DFT results

Formula & Symmetry & Theory & Remark & Computed band gap [eV] & measured \\
\hline
Ca2TiTa2N5 & R3m & DFT-r2SCAN & - & 0.00 & - \\
CsCl-type YRh & - & DFT-r2SCAN & - & 0.00 & - \\
Ge3As2Te6 & R3m & DFT-HSE06 & without spin-orbit coupling & 0.15 & - \\
Zr3Pb & Pm-3m & r2SCAN+rVV10 & - & 0.00 & Zr3Pb (A15, Pm-3n): band gap = 0 eV (a metal, no gap) \\
Cd3(AsO4)2 & P21/c & DFT-HSE06 & - & 3.50 & - \\
ZnBi2 & P41212 & DFT-HSE06 & without spin-orbit coupling & 0.53 & - \\
Tl3InSb2Te2Se4 & P2/m & DFT-HSE06 & - & 0.71 & - \\
CuInSeS & I212121 & DFT-HSE06 & - & 0.98 & CuInSeS (alloy, I-42d): band gap = 1.2 eV \\
BiNbO2(SeO3)2 & Aem2 & r2SCAN+rVV10 & - & 2.44 & - \\
NdNOF4 & P21/m & DFT-HSE06 & 4f levels left out & 4.90 & - \\
TiNi7BeGa3 & P2/m & DFT-r2SCAN & - & 0.00 & - \\
Lu3B5O12 & Pmna & DFT-r2SCAN & - & 5.89 & - \\
LaNb7O19 & P1 & DFT-HSE06 & - & 3.84 & - \\
BaTiF6 & R-3m & DD-RSH-CAM with spin-orbit coupling & - & 10.55 & - \\
BeP2 & C2/c & DD-r2SCANH & - & 1.61 & - \\
PdIBr & I-4 & an optimally tuned hybrid with spin-orbit coupling & - & 1.89 & - \\
hexagonal BaZrSe3 & P63/mmc & r2SCAN+rVV10 & - & 0.00 & - \\
chalcopyrite BeGeP2 & - & DFT-HSE06 & - & 1.62 & - \\
ordered Na1.5Li1.5As & Cmce & DFT-HSE06 & - & 1.36 & - \\
Sr2CaSn6N6 & R-3 & TASK & - & 1.88 & - \\
TiV2C3 & C2/m & DFT-r2SCAN & - & 0.00 & - \\
SnIrO4 & Cmmm & DFT-HSE06 & - & 1.02 & - \\
Zr3Te4Se2 & C2/m & r2SCAN+D4 & - & 0.00 & - \\
rosiaite-type PbSb2O6 & - & DD-r2SCANH with spin-orbit coupling & - & 4.15 & optical gap = 3.54 eV (taking the edge as indirect, at an unstated temperature, by diffuse reflectance, on a powder) \\